Compound & Symmetry & Case & experimental value & Functional & Remark & Result \\
\hline
SrCaNCl & R3m & +3.6% biaxial strain in the (0001) plane & - & PET-OMAD-S (machine-learned potential) & - & cell volume per atom 21 Å³/atom \\
Ta2Nb2VN5 & C2/m & - & - & PET-OMAD-S (machine-learned potential) & - & cell volume per atom 10 Å³/atom \\
Ni2Pt2GeSi3 & Pm & +1.6% [010] uniaxial strain & - & PBE & - & cell volume per atom 14 Å³/atom \\
SnGe2N4 & P21/m & -1% biaxial strain in the (100) plane & - & MACE-MPA-0 (machine-learned potential) & - & cell volume per atom 14 Å³/atom \\
Mo6C5 & C2/m & - & - & r2SCAN & - & density of states within about 0.4 eV of the Fermi energy 0.579 states/eV per atom \\
LaB6 & Pm-3m & 4 GPa & - & WC & - & density of states within about 0.2 eV of the Fermi energy 0.126 states/eV per atom \\
Fe2CoMn & P4/mmm & - & - & PBEsol & - & E_form 0.1 eV atom⁻¹ \\
Co3Cd4 & C2/m & - & - & r2SCAN & - & total magnetic moment per atom 0.7 μB per atom \\
CdZnTe2 & P-4m2 & -1.2% biaxial strain in the (110) plane & - & PBEsol & - & lattice strain perpendicular to the (110) planes 1.485 % \\
NaFe4Sb12 skutterudite & - & biaxially strained by +1.5% in the (001) plane & - & PBE & - & total magnetic moment per atom 0.2 μB per atom \\
PdPtNi6 & P4/mmm & +3.38% shear strain between [001] and [110] & - & PBEsol & - & total magnetic moment per atom 0.6 μB per atom \\
AgCrS2 & R3m & +2% [0001] uniaxial strain, lateral dimensions fixed & AgCrS2 (R3m): ordered moment = 2.66 μB (for Cr, at 1.5 K, by neutron diffraction, on a powder) & PBE & - & max. atomic spin moment ms 2.726 μ_B; strain energy per atom 3.141 meV/atom; tension-positive uniaxial stress 2.980 GPa \\
ordered Sn0.25Ge0.5625Si0.1875 & Cm & biaxially strained by -2% in the (100) plane & - & PBE & - & cell parameter a 28.54 angstrom; lattice parameter b 4.094 angstrom; cell length c 7.110 angstrom; crystal density 5.002 g/cm3; ⟨dNN⟩ 2.488 angstrom; minimum first-shell distance around Sn 2.570 angstrom \\
Ga3B2N5 & I-4m2 & under +4.5% shear between [001] and [110] & - & r2SCAN & - & calculated Eg^dir 3.307 eV \\
NiAl2 & I4/mmm & biaxially strained by -1% in the (001) plane & - & r2SCAN & - & calculated energy band gap 0.0 eV \\
InS & P63mc & - & InS (orthorhombic, Pnnm): electron mass = 0.4 m_e & PBEsol+D3(BJ) & - & conduction-band effective mass 0.12 mₑ \\
RbBr & Pm-3m & biaxially strained by +1% in the (001) plane & unstrained RbBr (Fm-3m): static permittivity = 4.8 & PBEsol+D3(BJ) & - & static k value 7 \\
PtSe2 & - & sheet, uniaxially strained in-plane by +1%, normal to a shortest lattice vector & - & PBEsol & doubtful & hole effective mass (harmonic mean over directions) 0.685 mₑ \\
Co4Hf4Si7 & I4/mmm & - & - & LAK & - & calculated energy band gap 0.0 eV \\
GaIn3O6 & R3 & - & - & HSE06@PBE & - & calculated energy band gap 3.1 eV \\
AuCr2GaO4 & C2/m & biaxially strained by +1% in the (001) plane & - & PBEsol & not the ground state & calculated energy band gap 0.0 eV \\
Ga4NP3 & P-4m2 & +2.25% shear strain between [100] and [001] & - & rev-vdW-DF2 & - & conduction-band effective mass 0.07 mₑ \\
Pt3Ag5 & Pm & - & - & PBEsol & - & cell volume per atom 16 Å³/atom \\
L12 FeNi3 & Pm-3m & - & - & r2SCAN & doubtful & mean magnitude of the group velocity on the Fermi surface 3.882 10⁵ m/s \\